| crystal | symmetry | case | method | result | measured |
|---|---|---|---|---|---|
| alpha-PbO2-type SnO2 | Pbcn | -1.5% biaxial strain in the (100) plane | DFT (PBEsol) | volume 11.8 Å³/atom | unstrained SnO2 (P42/mnm): volume 11.92 Å³/atom (diffraction) |
| Ba1 Fe1 P2 Pt1 | #22 | -4.5% uniaxial strain along [110] | DFT (PBEsol) | net moment 0.00 μB/atom | - |